First-principles data

We ran r2SCAN+rVV10 on the orthorhombic Ag2SnTeS2(110) surface [No. 36] (outermost layer AgSnTeS, subsurface Ag, from the bulk band edges) and found that its electron affinity (EA) is 4.87 eV.

When magnesium dissolved at low concentration in cubic intermetallic ScAg2Al [No. 225] is calculated with r²SCAN (remark: it replaces Al; with a chemical potential of -0.43 eV for the replaced atom), the heat of solution ΔH_sol from the pure element is -0.09 eV.

We ran r2SCAN with HSE06 band edges on the N_{O} defect in rhombohedral Sr7Hf(BO3)6 [No. 148] (site (0.04, 0.16, 0.38), multiplicity 18, Wyckoff letter f) and found that its (+/0) level relative to the valence band maximum is 0.70 eV, its (+/0) level's depth below the conduction band minimum is 5.42 eV, its (0/-) level relative to the valence band maximum is 2.33 eV and its (0/-) level's depth below the conduction band minimum is 3.79 eV.

When the tetragonal ordered Mg0.4Zn0.6Se0.2S0.8(001) surface [No. 119] (outermost layer half a plane of Zn, subsurface S, Zn, S and Mg, from the bulk band edges) is calculated with r²SCAN, the IP is 6.22 eV.

When C on N's site next to Sc on Ga's site in wurtzite GaN [P63mc] is calculated with HSE, the E_b (positive if bound) for C_{N}^0 + Sc_{Ga}^0 → (C_{N}-Sc_{Ga})^0 is 0.16 eV and the E_b (positive if bound) for C_{N}^- + Sc_{Ga}^0 → (C_{N}-Sc_{Ga})^- is -0.47 eV.

When monoclinic Mg2Mn(PO4)2 [No. 14] is calculated with r2SCAN+U, the atomic volume is 12.7 Å³/atom. Experimentally, it has a volume of 12.46 Å³/atom (diffraction).

We ran HSE on the tetragonal Zr3SiO8(112) surface [No. 121] (outermost layer 3 O, subsurface O and Zr3Si, from the bulk band edges) and found that its IP is 9.21 eV.

When monoclinic GeAsP [No. 5] is calculated with r2SCAN+rVV10, the nearest-neighbour Ge–P distance is 2.33 Å and the nearest-neighbour As–P distance is 2.34 Å.

We ran r2SCAN with HSE06 band edges on Se on Zn's site in Zn2SeS [P3m1] (site 1b at 1/3 2/3 0.48) (remark: further charges may be stable) and found that its E_ZPL (hole capture, initial charge -2) is 1.62 eV, its lattice reorganization energy λ (h⁺ capture, initial q = -2) is 0.35 eV, its mean energy of the phonons coupled to hole capture by a centre of charge -2 is 20 meV, its classical barrier for nonradiative hole capture in charge state -2 is 1.14 eV, its photoluminescence peak energy for radiative recombination of a valence-band hole with the defect in charge state -2 is 1.27 eV and its PL FWHM (300 K, hole capture, initial charge -2) is 0.33 eV.

When arsenic dissolved at low concentration in hexagonal thorium gold silicide ThAuSi [No. 187] is calculated with r²SCAN (remark: it replaces Si), the solution energy at the solubility limit is 0.60 eV and the solute-induced volume change is 1.8 Å³ per solute atom.

We ran r²SCAN on the (10-10) surface of Zr5Al3C [P63/mcm] (ending in Al over Zr) and found that its mean in-plane tensile surface stress is 2.2 N/m.

We ran r²SCAN on the (101) surface of MgRu2O6 [P42/mnm] (ending in O over RuO) and found that its mean in-plane tensile surface stress is -2.2 N/m.

We ran r²SCAN on the (110) surface of GdAl2 [Fd-3m] (ending in GdAl over Al and, on the other side, ending in Al over GdAl) and found that its γ_avg is 1.45 J/m^2 and its half the trace of the mean surface stress tensor (tensile positive) is 0.8 N/m.

When the (100) surface of CaCrP2O7 [P-1] (ending in O over O, O and Ca) is calculated with r2SCAN+U, the computed surface band gap is 1.30 eV.

We ran r2SCAN with HSE06 band edges on the P_{Si} defect in stannite-type Cu2ZnSiS4 and found that its E_ZPL (hole capture, initial charge 0) is 1.54 eV, its lattice reorganization energy λ (h⁺ capture, initial q = 0) is 0.47 eV, its mean energy of the phonons coupled to hole capture by a centre of charge 0 is 33 meV, its S (Huang–Rhys, lower bound) for h⁺ capture at q = 0 is 14.2, its classical barrier for nonradiative hole capture in charge state 0 is 0.61 eV and its photoluminescence peak energy for radiative recombination of a valence-band hole with the defect in charge state 0 is 1.07 eV.

When S on O's site in wurtzite BeO [P63mc] is calculated with r2SCAN with HSE06 band edges (remark: further charges may be stable), the (0/2-) level relative to the valence band maximum is 9.10 eV and the (0/2-) level's depth below the conduction band minimum is 0.47 eV.

When Y on Ba's site in 2H-BaNiO3 [P63/mmc] is calculated with r2SCAN with HSE06 band edges, the (+/0) level relative to the valence band maximum is 2.27 eV and the (+/0) level's depth below the conduction band minimum is 0.98 eV.

We ran r2SCAN+rVV10 with HSE06 band edges on the Sn_{As} defect in zincblende InAs [No. 216] (at the chemical potential limit most favorable to the defect) (remark: further charges may be stable) and found that its formation energy E_f of the defect with charge +1 for a Fermi level at the top of the valence band is 0.97 eV, its formation energy E_f of the defect with charge 0 for a Fermi level at the top of the valence band is 0.97 eV and its formation energy E_f of the defect with charge -1 for a Fermi level at the top of the valence band is 1.47 eV.

We ran HSE on the monoclinic Zn3Te2Se(010) surface [No. 9] (outermost layer Zn2TeSe, subsurface Zn2TeSe, from the bulk band edges) and found that its IP is 5.78 eV.

We ran HSE on Pb2Bi2Se5 [P-3m1] and found that its computed monolayer band gap is 1.17 eV.

When the LTO La2NiO4(110) surface (outermost layer half a plane of Ni, subsurface La, from the bulk band edges) is calculated with HSE, the IP is 3.67 eV.

When a self-localized hole in tetragonal Ag2MgSiTe4 [No. 121] is calculated with r2SCAN+rVV10 (remark: no self-trapped carrier was found), the E_ST is 0.00 eV.

When the C_{As} defect in CuPt-ordered Ga0.5Al0.5As (3a position with (x, y, z) = (0, 0, 0.12)) is calculated with r2SCAN with HSE06 band edges, the (0/-) level relative to the valence band maximum is 0.04 eV and the (0/-) level's depth below the conduction band minimum is 1.67 eV.

When the F_{Se} defect in cubic mercury rhodium selenide HgRh2Se4 [No. 227] is calculated with r2SCAN with HSE06 band edges, the (+/0) level relative to the valence band maximum is 0.94 eV and the (+/0) level's depth below the conduction band minimum is 0.01 eV.